First-principles data

* cubic Co₇Al in Fm3̄m, cubic: r2SCAN volume 11 Å^3/atom
* tetragonal V₂NbCu₃ in P4/mmm, tetragonal: r2SCAN volume 13 Å^3/atom
* monoclinic Co₂Ag₂Cu₃ in Cm, monoclinic: HSEsol (remark: doubtful) volume 13 Å^3/atom
* monoclinic zirconium orthogermanate in Cm, monoclinic: PBEsol+U volume 13 Å^3/atom; vs measured: ZrGeO4 (I41/a): volume = 10.41 Å³/atom (diffraction)